DFT results

Formula	Symmetry	Case	Theory	Remark	Result	experimental value
Pt4GeSi3	R3m, #160	-	DFT-PBE	-	electronic density of states near the Fermi level (within about 0.2 eV) 0.212 states/eV per atom	-
Ru2NiCo	R-3m, #166	-	DFT-PBEsol	-	orientation-averaged ρλ product 4.867 10⁻¹⁶ Ω m²; basal-plane ρλ 4.224 10⁻¹⁶ Ω m²; ρλ figure of merit for c-axis transport 7.000 10⁻¹⁶ Ω m²	-
Ti3MoSi2C6	C2	-2% biaxial strain in the (001) plane	DFT-r2SCAN	-	unit-cell edge length a 10.04 Å; length of lattice vector b 4.485 Å; unit-cell edge length c 6.666 Å; density 4.260 g/cm³; mean nearest-neighbour (NN) spacing 1.933 Å; shortest bond length from Mo to its first coordination sphere 1.983 Å	-
RuPd2NiGe2	P-4m2	+0.5% biaxial strain in the (001) plane	DFT-PBEsol	-	volume 14.2 A^3/atom	-
Mg5S2Se2Te	Imm2, #44	-	DFT (LDA)	-	computed Eg^dir 1.843 eV	-
KInSe2	I-42d, #122	+2% biaxial strain in the (001) plane, other dimensions held	DFT-PBE	-	mean nearest-neighbour (NN) spacing 2.830 Å; shortest bond length from K to its first coordination sphere 3.393 Å; largest K–ligand distance in the first coordination shell 3.393 Å	-
LuTaO4	Pc, #7	-	MACE-MPA-0 (machine-learned potential)	-	formation energy -3.45 eV per atom	-
YAlO3	R-3	+1.5% biaxial strain in the (0001) plane	HSE06@PBE	-	computed Eg^dir 6.522 eV	-
Ba2SrTi3O9	Amm2, #38	-	rigid-ion Morse (force field)	doubtful; without LO-TO splitting	maximum zone-center phonon frequency (no LO-TO splitting) 695 1/cm	-
rocksalt HfN	Fm-3m, #225	-	DFT-r2SCAN	without LO-TO splitting	maximum zone-center phonon frequency (no LO-TO splitting) 500 1/cm	-
SnSiO4	Cmmm	+2.4% biaxial strain in the (010) plane, other dimensions held	DFT-PBEsol	-	mean nearest-neighbour (NN) spacing 1.883 Å; shortest bond length from O to its first coordination sphere 1.816 Å; largest O–ligand distance in the first coordination shell 2.279 Å	-
Ga3AlN4	Amm2	-	HSE06@PBE	-	computed Eg^dir 3.529 eV	Ga3AlN4 (alloy, P63mc): band gap 3.95 eV (film, 106 nm, 300 K, spectroscopic ellipsometry)
PbCd3Se2Te2	Pm, #6	-	SCAN	doubtful: it includes the strain energy of another functional's geometry	formation energy -0.47 eV per atom	-
Ga2AsSb	P3m1, #156	on the lattice of In2AsSb	DFT-r2SCAN	-	electronic density of states near the Fermi level (within about 0.2 eV) 0.051 states/eV per atom	-
Li2SeO	P63mc	-	DFT (LDA)	-	volume 12.5 A^3/atom	-
ZrPtSe3Te	-	sheet, +2% biaxial strain in its plane	DFT-PBEsol	doubtful	electronic density of states near the Fermi level (within about 0.2 eV) 0.213 states/eV per atom	-